DFT results

Formula, Symmetry, Case, Theory, Remark, Result, measured
tetragonal In4P2AsSb, P-42m, -, PBE+D3(BJ), -, lowest optical-branch frequency at the BZ center (negative for an imaginary mode) 45.61 cm^-1, -
hexagonal HfN, P63/mmc, -, DFT-PBE, -, lowest optical-branch frequency at the BZ center (negative for an imaginary mode) 122.8 cm^-1, -
hexagonal ordered Ta0.5Nb0.5C, P-6m2, at p = 10 GPa, PET-OMAD-S (machine-learned potential), -, lowest optical-branch frequency at the BZ center (negative for an imaginary mode) 177.3 cm^-1, -
A-type Lu2O3, P-3m1, +0.75% biaxial strain in the (0001) plane, PBE+D3, -, lowest optical-branch frequency at the BZ center (negative for an imaginary mode) 100.2 cm^-1, -
Hf2GeSn, R3m, -, PET-OMat-S (machine-learned potential), -, lowest optical-branch frequency at the BZ center (negative for an imaginary mode) 80.89 cm^-1, -
tetragonal Sr2ZrMnO6, P4/mmm, -, PET-OMat-S (machine-learned potential), not the ground state, lowest optical-branch frequency at the BZ center (negative for an imaginary mode) -139.2 cm^-1, -
rock-salt NaH, -, uniaxially strained by +2.4% along [001], DFT-PBEsol, -, lowest optical-branch frequency at the BZ center (negative for an imaginary mode) 443.5 cm^-1; mean electronic dielectric constant ε_∞ 3.242; orientationally averaged refractive index in the long-wavelength limit 1.800; double refraction (n_e − n_o) 0.017, "unstrained NaH (Fm-3m): refractive index 1.47 (at 589 nm, 298 K)"
tetragonal Pb2ZrTiO6, P4mm, -, DFT-PBEsol, -, lowest optical-branch frequency at the BZ center (negative for an imaginary mode) -32.56 cm^-1; mean electronic dielectric constant ε_∞ 6.732; orientationally averaged refractive index in the long-wavelength limit 2.595; double refraction (n_e − n_o) -0.081, "PbZr0.5Ti0.5O3 (alloy, P4mm): refractive index 2.54 (film, ellipsometry at 633 nm); PbZr0.5Ti0.5O3 (perovskite, P4mm): electronic permittivity 5.64 (film, spectroscopic ellipsometry)"
tetragonal Fe2CoAu, P4/mmm, -, EAM (force field), -, lowest optical-branch frequency at the BZ center (negative for an imaginary mode) 129.5 cm^-1, -
hexagonal Mg3Se2Te, P63mc, -, PET-OMAD-S+D3(BJ) (machine-learned potential), -, lowest optical-branch frequency at the BZ center (negative for an imaginary mode) 21.95 cm^-1, -
stannite-type Cu2CdSnSe4, -, -, PET-OMAD-S (machine-learned potential), -, lowest optical-branch frequency at the BZ center (negative for an imaginary mode) 46.15 cm^-1, -
trigonal ordered Al0.5Ga0.5N, P3m1, uniaxially strained by -1.5% along [1-100], DFT-PBE, -, lowest optical-branch frequency at the BZ center (negative for an imaginary mode) 179.5 cm^-1; mean electronic dielectric constant ε_∞ 5.169; orientationally averaged refractive index in the long-wavelength limit 2.274, "Al0.5Ga0.5N (alloy, P63mc): electronic permittivity 4.4 (film, in the basal plane, infrared ellipsometry)"
tetragonal TaWC2, P4/mmm, -, MACE-MPA-0 (machine-learned potential), -, lowest optical-branch frequency at the BZ center (negative for an imaginary mode) 13.85 cm^-1, -
YIn2BN4, I4/mmm, -, MACE-MPA-0 (machine-learned potential), -, lowest optical-branch frequency at the BZ center (negative for an imaginary mode) -379.8 cm^-1, -
tetragonal Ni2SbBr, P-4m2, -, PET-OMat-S (machine-learned potential), -, lowest optical-branch frequency at the BZ center (negative for an imaginary mode) 72.55 cm^-1, -
Bi2O2Te, I4/mmm, -, DFT-PBE, -, lowest optical-branch frequency at the BZ center (negative for an imaginary mode) 40.11 cm^-1, -